Simulation summary

According to r2SCAN, tetragonal YPb2 (I4/mmm) has a mean atomic volume of 28.8 Å3/atom. Experiment gives YPb2 (Cmcm) a volume of 27.77 Å³/atom (diffraction).

At the r2SCAN+rVV10 level, monoclinic RbSb (P21/c) shows a mean atomic volume of 41.4 Å3/atom. Measurements on it find a volume of 41.24 Å³/atom (293 K, diffraction).

At the r2SCAN level, triclinic Ag2HgSnTeSe3 (P1) shows a mean atomic volume of 29.6 Å3/atom.

At the r2SCAN+rVV10 level, orthorhombic Cu2PSe3 (Imm2) shows a mean atomic volume of 20.2 Å3/atom.